{"formula": "PtCoPb2O6", "sg": "R-3", "xc": "r2SCAN meta-GGA", "theoretical VBM–CBM gap [eV]": 0.00}
{"formula": "Sr2HfPtO6", "sg": "Fm-3m", "xc": "MACE-MPA-0 (machine-learned potential)", "longitudinal sound speed in the polycrystalline material [km/s]": 5.798, "isotropic aggregate V_S [km/s]": 3.151, "elastic-constant Debye temperature T_D [K]": 440.3}
{"formula": "ordered InGaSn0.5Ge0.5S3", "sg": "Amm2", "xc": "HSE06 hybrid DFT", "V/N [Å^3/atom]": 21.0}
{"formula": "SiO2", "sg": "I41/amd", "expt.": "SiO2 (P3121): volume = 12.58 Å³/atom (diffraction)", "xc": "DFT-LDA", "V/N [Å^3/atom]": 8.4}